First-principles data

1. CrNi3Al2 (Cmmm): PBEsol V/N 11.7 Å3/atom
2. YNiPb (P6_3/mmc): rev-vdW-DF2 V/N 21.1 Å3/atom
3. Ba2HfGeO6 (P4/mmm): LDA V/N 13.0 Å3/atom
4. In3GaPAs3 (P3m1), +1.5% biaxial strain in the (0001) plane: rMS-RPBEl V/N 27.6 Å3/atom
5. MgGeO3 (R3), -1.2% biaxial strain in the (0001) plane: r2SCAN V/N 9.4 Å3/atom [experiment: unstrained MgGeO3 (C2/c): volume = 10.88 Å³/atom (293 K, diffraction)]
6. Zr4Li (C2/m): PBEsol V/N 20.7 Å3/atom
7. VPt2S6 (P-3m1): r2SCAN+rVV10 V/N 18.5 Å3/atom
8. La4FeAg2 (C2/m), at 6 GPa: PBEsol V/N 22.9 Å3/atom